Simulation summary

## tetragonal Fr2NbOF5 in I4mm, -4.5% [100] uniaxial strain, lateral dimensions fixed
HSE06 results
calculated minimum direct energy gap: 6.204 eV

## cubic Al4N3P in P-43m, pressure: 8 GPa
r2SCAN results
mean atomic volume: 12 Å³/atom

## orthorhombic distrontium cuprate in Immm
PET-MAD-S 1.6 (machine-learned potential) results
mean atomic volume: 14 Å³/atom
lab value: volume 14.54 Å³/atom (diffraction)

## rhombohedral RbAsTe2 in R3m
HSE12s results
calculated electronic band gap: 1.1 eV